Q: What does r2SCAN+U+rVV10 with independent particles and r2SCAN+U+rVV10's gap, at 589 nm give for CdI2-type cobalt dibromide (at the r2SCAN+U+rVV10 geometry)?
A: The refractive index (RI) is 2.22 and the birefringence is 0.0836.

As measured, HfRh (Pm-3m) has a volume of 16.80 Å³/atom (diffraction).
Q: What does DFT (r2SCAN) give for CsCl-type HfRh?
A: The volume is 17.1 Å³/atom.

As measured, Te (P3121) has a band gap of 0.34 eV (298 K).
Task: estimate the PBE0 result for trigonal tellurium (P3_121, trigonal) (lattice parameters and atomic positions from r2SCAN+rVV10).
Answer: calculated energy gap 1.17 eV

When ZnGa2O4 (Fd-3m) is measured, the electronic permittivity is 3.78 (single crystal, infrared ellipsometry).
Task: estimate the PBE0 result for spinel zinc gallium oxide (Fd-3m, cubic).
Answer: electronic contribution to the dielectric constant 3.64

Q: What does r2SCANh give for lacunar spinel AlV4S8 (F-43m, cubic)?
A: The volume is 18.2 Å³/atom.

As measured, Si (Fd-3m) has a bulk modulus of 99 GPa (diamond).
Task: estimate the DFT-PBEsol result for elemental silicon (Si).
Answer: incompressibility 94 GPa

As measured, HoIr (Pm-3m) has a volume of 19.36 Å³/atom (diffraction).
Task: estimate the DFT-PBE result for HoIr (Pm-3m, cubic).
Answer: volume 19.8 Å³/atom

Experiment gives BaZnP2O7 (P-1) a volume of 13.01 Å³/atom (diffraction).
Task: estimate the DFT (r2SCAN) result for barium zinc diphosphate (BaZnP2O7) (P-1, triclinic).
Answer: volume 13.1 Å³/atom

Experimentally, Al2O3 (R-3c) has a refractive index of 1.76 (corundum, average value) and a size of the birefringence of 0.008 (corundum, ruby and sapphire varieties).
Task: estimate the DFT-PBEsol result for α-Al2O3 (R-3c) (on the r2SCAN structure) (remark: on the structure from r²SCAN, of the electrons alone, at long wavelengths).
Answer: refractive index (RI) 1.81 and birefringence 0.00946

When MnS2 (Pa-3) is measured, the bulk modulus is 76 GPa (hauerite, static compression).
Q: What does vdW-DF2 give for pyrite-type manganese disulphide?
A: The incompressibility is 52 GPa.

When EuTe (phase not stated) is measured, the zone-centre LO phonon is 145 cm⁻¹ (1.8 K, resonant Raman scattering).
Task: estimate the vdW-DF3-opt2 result for rock-salt europium monotelluride (remark: the same as its TO mode, since it is a metal in this method).
Answer: longitudinal-optical (LO) phonon frequency at the Brillouin zone center 120 cm-1

Task: estimate the MS2 result for orthorhombic strontium bismuth niobium oxide (remark: without LO-TO splitting).
Answer: highest-frequency Γ mode without LO–TO splitting 879 cm-1

In the lab, Ni2MnSn (Fm-3m) shows a saturation moment per atom of 1.012 μB (saturation magnetisation).
Task: estimate the AM05 result for full-Heusler Ni2MnSn.
Answer: magnetic moment 1.00 μB/atom

Measurements on Na2ZnSn2S6 (Fdd2) find a band gap of 2.71 eV (orthorhombic).
Task: estimate the evGW0 result for Na2ZnSn2S6 (Fdd2, orthorhombic) (lattice parameters and atomic positions from r2SCAN+rVV10).
Answer: calculated minimum direct band gap 3.63 eV

In experiments on Zr3N4 (I-43d), the band gap is 1.6 eV (cubic (c-Zr3N4)).
Task: estimate the HSEsol result for c-trizirconium tetranitride (I-43d, cubic).
Answer: calculated energy gap 1.54 eV

Q: What does HSEsol give for C14 YOs2?
A: The site-resolved spin magnetic moment of Os is 0.17 μ_B.